- tetragonal Li6O2ClBr (P4/mmm, No. 123): TPSS (remark: doubtful) mean electron mass 0.43 electron masses
- PbGeMoO6 (P312): rVV10 (remark: doubtful) mean electron mass 0.65 electron masses
- monoclinic lanthanum niobium oxide (La2Nb2O9) (C2/m, No. 12): GGA-PBE calculated band gap 0.0 eV
- hcp hafnium: PET-MAD-S 1.6 (machine-learned potential) volume 23 Å³ per atom [measured: volume = 22.38 Å³/atom (diffraction)]
- monoclinic Hf3Si3N8 (Pm, No. 6): MACE-MPA-0+D3(BJ) (machine-learned potential) shear modulus (Hill average) 33.30 GPa, Young's modulus (Hill average) 92.78 GPa, Poisson's ratio (Hill average) 0.393, longitudinal speed of sound in a polycrystal 5.353 km/s, transverse speed of sound in a polycrystal 2.246 km/s, elastic Debye temperature 320.4 K
- YSc2In2N5 (Imm2): GGA-PBE longest distance from In to its first shell of neighbours 2.447 Å
- GeSi11 (Pmm2), +3% uniaxial strain along [010], other dimensions held: GGA-PBEsol (remark: doubtful: the gap is so narrow that the bands may be inverted) hole mass (harmonic mean over directions) 0.212 m_e
- orthorhombic scandium indium gallium nitride (Sc2InGaN4) (Pmm2, No. 25): PET-OMAD-S (machine-learned potential) volume 11 Å³ per atom
- orthorhombic hafnium zirconium oxide (HfZr3O8) (Pmm2, No. 25), -0.8% uniaxial strain along [010]: GGA-PBEsol longest distance from O to its first shell of neighbours 2.589 Å, mean transverse strain 0.277 %
- hexagonal silicon dioxide (SiO2) (P6222, No. 180), +4.5% uniaxial strain along [1-100]: GGA-PBEsol lattice constant a 5.274 Å, lattice constant c 5.449 Å, density 2.339 g/cm³, mean distance to the nearest neighbour 1.630 Å, shortest distance from Si to its first shell of neighbours 1.624 Å, longest distance from Si to its first shell of neighbours 1.635 Å [measured: unstrained SiO2 (β-quartz (high temperature), P6222): a = 4.999, c = 5.457 Å (high-temperature phase); unstrained SiO2 (β-quartz, P6222): density = 2.53 g/cm³]
- cubic scandium nickel antimonide (ScNiSb) (F-43m, No. 216), on the lattice of LuNiSb: GGA-PBEsol bulk modulus 83 GPa
- orthorhombic iron cobalt boride (FeCoB) (Ima2, No. 46): DFT-LDA volume 8 Å³ per atom
- EuReSbBi (I4/mmm): GGA-PBE calculated band gap 0.0 eV
- rhombohedral Ca2TiGeO6 (R3, No. 146): MACE-MPA-0 (machine-learned potential) energy of formation -2.8 eV per atom
- trigonal InBN2 (P3m1, No. 156): PBE0 calculated band gap 2.6 eV
- zinc-blende boron arsenide, -2.4% biaxial strain in the (001) plane: GGA-PBE density 5.279 g/cm³, mean distance to the nearest neighbour 2.062 Å, shortest distance from B to its first shell of neighbours 2.062 Å, longest distance from B to its first shell of neighbours 2.062 Å, strain normal to the (001) plane 1.161 % [measured: unstrained BAs (F-43m): density = 5.22 g/cm³]